First-principles data

| Crystal | Space group | Theory | Volume per atom [Å3/atom] | experiment |
|---|---|---|---|---|
| Al4AsInN4 | I-4, tetragonal | DFT-PBEsol | 13 | - |
| La4Al3InO4 | I4mm | N12 | 22 | - |
| RbSe3 | P-1, triclinic | PET-OMat-S (machine-learned potential) | 36 | - |
| BiInZr6 | Pm-3, cubic | PET-OMAD-S (machine-learned potential) | 22 | - |
| AsHf2 | P-62m, hexagonal | DFT-PBEsol | 19 | - |
| kotulskite (PdTe) | P63/mmc | PET-OMAD-S (machine-learned potential) | 21 | volume 21.17 Å³/atom (diffraction) |
| Fe2GaMnNi4 | Amm2, orthorhombic | DFT (r2SCAN) | 12 | - |
| HfPd5Si | Cmmm, orthorhombic | DFT-PBEsol | 15 | - |